DFT results

As measured, RbPO3 (P21/c) has a volume of 16.50 Å³/atom (diffraction). Within r²SCAN, RbPO3 (Cmcm) is found to have a volume per atom of 18.7 Å3/atom.

LiNbO3-type O3SnZn (R3c) was studied in r²SCAN, where its mean Zn Bader volume equals 9.3 Å3, its mean Sn Bader volume equals 9.9 Å3 and its mean O Bader volume equals 12.3 Å3.

Eu2OSc2Sn2 (I4/mmm) was studied in r²SCAN, where its m(Eu) equals 6.74 μB and its m(Sn) equals -0.05 μB.

Within r²SCAN, Sc2Si3 (Fdd2) is found to have a NN Si–Si separation of 2.45 angstrom and a shortest Sc–Si bond length of 2.78 angstrom.

N4SrZr3 (P63/mmc) was studied in r²SCAN, where its wavelength of the dip in reflectivity equals 430 nm and its reflectivity at the bottom of the spectral dip equals 12 %.

Sc3Ru3BP2 (P-62m) was studied in r²SCAN, where its R at λ = 450 nm equals 49 %, its R at λ = 550 nm equals 54 %, its R at λ = 633 nm equals 56 % and its R at λ = 650 nm equals 57 %.

Au6GaGe (P-1) was studied in r²SCAN, where its Fermi-level density of states equals 0.32 per eV per atom.

ClCuLaP (R-3m) was studied in r2SCAN + SOC, where its magnitude of the valence-band spin splitting equals 0.00 meV, its valence-band linear Rashba/Dresselhaus spin-splitting coefficient equals 0.00 eV Å, its conduction-band spin splitting equals 0.00 meV and its spin-splitting coefficient αCB equals 0.00 eV Å.

Within r2SCAN + SOC, As2Ba3O (Pbam) is found to have a magnitude of the valence-band spin splitting of 0.00 meV, a valence-band linear Rashba/Dresselhaus spin-splitting coefficient of 0.00 eV Å, a conduction-band spin splitting of 0.00 meV and a spin-splitting coefficient αCB of 0.00 eV Å.

Within r²SCAN, IrTi (P4/mmm) is found to have an average partial charge on titanium by Bader partitioning of 1.54 e and an average partial charge on iridium by Bader partitioning of -1.54 e.

Br6MnPbSr (P-31c) was studied in r2SCAN+U+rVV10, where its formation energy from the elements equals -1.52 eV/atom.

Cu3Ti8Zn (P4/mmm) was studied in r²SCAN, where its Ti 3d orbital occupancy per atom equals 3.0, its DOS-weighted average of E − EF over occupied Ti 3d states equals -1.49 eV, its Cu 3d orbital occupancy per atom equals 9.7, its DOS-weighted average of E − EF over occupied Cu 3d states equals -3.58 eV, its Zn 3d orbital occupancy per atom equals 9.9 and its DOS-weighted average of E − EF over occupied Zn 3d states equals -7.41 eV.